We ran LDA on C15 HfCo2 (space group Fd-3m) and found that its density of states N(E) averaged over approximately EF ± 0.4 eV is 1.365 states/eV per atom, its spin polarisation near the Fermi level is -0.36 % and its max. atomic spin moment ms is 0.008 μB.
We ran revPBE on a neutral Zn vacancy in nickel zinc germanide Ni2ZnGe (space group #225) (32-atom host supercell) and found that its density of states N(E) averaged over approximately EF ± 0.4 eV is 0.537 states/eV per atom.
We ran PBEsol on Zr substituting for Sc in scandium tantalum boride ScTaB4 (space group #47) (substituted fraction x = 1/4) and found that its density of states N(E) averaged over approximately EF ± 0.4 eV is 0.142 states/eV per atom.
We ran r2SCAN on Al substituting for Si in nickel monosilicide (space group #59) (x_Al = 25%) and found that its density of states N(E) averaged over approximately EF ± 0.4 eV is 0.199 states/eV per atom.
When S substituting for N in Ti3CN2 (space group P-3m1) (1 in 8) is calculated with PBE, the density of states N(E) averaged over approximately EF ± 0.4 eV is 0.384 states/eV per atom.
We ran PBEsol on P substituting for B (6-fold site) in orthorhombic iron tetraboride (x_P = 6.25%) and found that its density of states N(E) averaged over approximately EF ± 0.4 eV is 0.435 states/eV per atom.
When the chromium niobium selenide CrNbSe4 (space group #31) is calculated with PBE, the density of states N(E) averaged over approximately EF ± 0.4 eV is 0.390 states/eV per atom, the spin polarisation near the Fermi level is 7.67 % and the max. atomic spin moment ms is 2.933 μB.
We ran PBE+SOC on Pb2SiGeSn2 (space group P3m1) and found that its density of states N(E) averaged over approximately EF ± 0.4 eV is 0.158 states/eV per atom.
We ran GFN1-xTB (tight binding) on a neutral Nb vacancy in NbWS2Se2 (space group #187) (24-atom host supercell) and found that its density of states N(E) averaged over approximately EF ± 0.4 eV is 0.578 states/eV per atom.
When a neutral Ni vacancy in nickel trialuminide (space group #65) (48-atom host supercell) is calculated with r2SCAN, the density of states N(E) averaged over approximately EF ± 0.4 eV is 0.385 states/eV per atom.
We ran PBEsol+D3(BJ) on pyrite-type silicon diphosphide (space group #205) and found that its density of states N(E) averaged over approximately EF ± 0.4 eV is 0.141 states/eV per atom.
When intermetallic MnFe2Co (space group #74) is calculated with PBE, the density of states N(E) averaged over approximately EF ± 0.4 eV is 0.969 states/eV per atom, the spin polarisation near the Fermi level is 40.66 % and the max. atomic spin moment ms is 2.480 μB.
We ran LDA on ZrPtSiGe (space group #25) and found that its density of states N(E) averaged over approximately EF ± 0.4 eV is 0.495 states/eV per atom.
When Ga2NAs (space group P3m1) is calculated with PBEsol, the density of states N(E) averaged over approximately EF ± 0.4 eV is 0.147 states/eV per atom.
When ScRuP (space group P-62m) is calculated with PBEsol, the density of states N(E) averaged over approximately EF ± 0.4 eV is 0.358 states/eV per atom.
When a neutral Mo vacancy in Ti2MoSi6 (space group C222) (36-atom cell) is calculated with r2SCAN, the density of states N(E) averaged over approximately EF ± 0.4 eV is 0.332 states/eV per atom.
When intermetallic Ti2TaCo9 (space group #123) is calculated with PBEsol, the density of states N(E) averaged over approximately EF ± 0.4 eV is 1.244 states/eV per atom.
We ran PBE on In substituting for Sn in Cu2SnBi (space group P-6m2) (1 in 8) (remark: doubtful) and found that its density of states N(E) averaged over approximately EF ± 0.4 eV is 0.406 states/eV per atom.
We ran PBEsol on a neutral In-on-Ag antisite defect in intermetallic Li2AgIn (space group #216) (32-atom host supercell) and found that its density of states N(E) averaged over approximately EF ± 0.4 eV is 0.316 states/eV per atom.
When Ge substituting for Ga in indium gallium bromide In3GaBr3 (space group #221) (substituted fraction x = 1/4) is calculated with PBE (remark: doubtful), the density of states N(E) averaged over approximately EF ± 0.4 eV is 0.293 states/eV per atom.
We ran PBE on Hf5Al2C3 (space group C2/m) and found that its density of states N(E) averaged over approximately EF ± 0.4 eV is 0.293 states/eV per atom.
When Ni substituting for Li in LiFe2ZnAs2 (space group P4mm) (1 in 4) is calculated with PBE, the density of states N(E) averaged over approximately EF ± 0.4 eV is 0.675 states/eV per atom.
When the hafnium titanium nitride HfTiN2 (space group #123) is calculated with r2SCAN, the density of states N(E) averaged over approximately EF ± 0.4 eV is 0.399 states/eV per atom.
When P substituting for C (site 2 of 3) in Mo6C5 (space group C2/m) (1 in 15) is calculated with PBEsol, the density of states N(E) averaged over approximately EF ± 0.4 eV is 0.581 states/eV per atom.
We ran LDA on Ni2CuSn (space group Amm2) and found that its density of states N(E) averaged over approximately EF ± 0.4 eV is 0.624 states/eV per atom.
When the tantalum tungsten molybdenum silicide TaWMoSi6 (space group #42) is calculated with BLYP (remark: doubtful: the average over energy may be far from the value at the Fermi level itself, and can even change the other way), the density of states N(E) averaged over approximately EF ± 0.4 eV is 0.259 states/eV per atom.
When intermetallic Sc2Al (space group #194) is calculated with PBEsol, the density of states N(E) averaged over approximately EF ± 0.4 eV is 1.126 states/eV per atom.
We ran PBE on In2B2As3P (space group Fmm2) and found that its density of states N(E) averaged over approximately EF ± 0.4 eV is 0.101 states/eV per atom and its E_mix (ref. InBAs2 and InBP2, both P-4m2) is 2.175 meV per atom.
When the zirconium copper palladium silicide Zr3CuPd3Si2 (space group #189) is calculated with LDA, the density of states N(E) averaged over approximately EF ± 0.4 eV is 0.544 states/eV per atom.
When intermetallic MoAl5 (space group #182) is calculated with PBE, the density of states N(E) averaged over approximately EF ± 0.4 eV is 0.198 states/eV per atom.
When Ti4NbRuC3N3 (space group #6) is calculated with LAK, the density of states N(E) averaged over approximately EF ± 0.4 eV is 0.285 states/eV per atom.
We ran PBE on CaCu5-type YCo5 and found that its density of states N(E) averaged over approximately EF ± 0.4 eV is 1.412 states/eV per atom, its spin polarisation near the Fermi level is -66.70 % and its max. atomic spin moment ms is 1.512 μB. Experiment gives it an ordered moment of 1.72 μB (for Co, polarized neutron diffraction).